Calculated properties

compound & symmetry & theory & equilibrium volume V$_0$ from ML force field relaxation only (no DFT relaxation) [Å³/atom] & MLIP formation energy (MLIP-relaxed structure, no DFT relaxation) [eV/atom] & MLP-predicted formation energy with respect to competing phases for a structure relaxed by the MLP only, without DFT [meV atom⁻¹] & measured \\
\hline
Hf2Zr3N6 & P-3m1 & a learned potential, on a structure that the potential relaxed and DFT didn't & 12.00 & -1.730 & 87 & - \\
hexagonal Nb$_2$PSe$_2$ & P6$_3$/mmc & a learned potential, on a structure that the potential relaxed and DFT didn't & 18.80 & -1.015 & 15 & - \\
orthorhombic HfSb$_2$ & Cmcm & a learned potential, on a structure that the potential relaxed and DFT didn't & 25.49 & -0.358 & 201 & HfSb2 (Pnnm): volume = 24.00 Å³/atom (diffraction) \\
tetragonal Pd$_2$ZrScLi$_2$ & P4mm & a learned potential, on a structure that the potential relaxed and DFT didn't & 17.08 & -0.440 & 105 & - \\
tetragonal Hf$_4$N$_5$ & I4/m & a learned potential, on a structure that the potential relaxed and DFT didn't & 12.51 & -1.776 & 41 & - \\
tetragonal Ta$_2$Sc$_3$N$_3$ & I4/mmm & a learned potential, on a structure that the potential relaxed and DFT didn't & 13.34 & -1.443 & 152 & - \\
hexagonal AlScLu & P6$_3$/mmc & a learned potential, on a structure that the potential relaxed and DFT didn't & 22.59 & -0.343 & -1 & - \\
tetragonal Al$_{16}$Pd$_7$Ti$_6$ & I4mm & a learned potential, on a structure that the potential relaxed and DFT didn't & 15.54 & -0.642 & 39 & - \\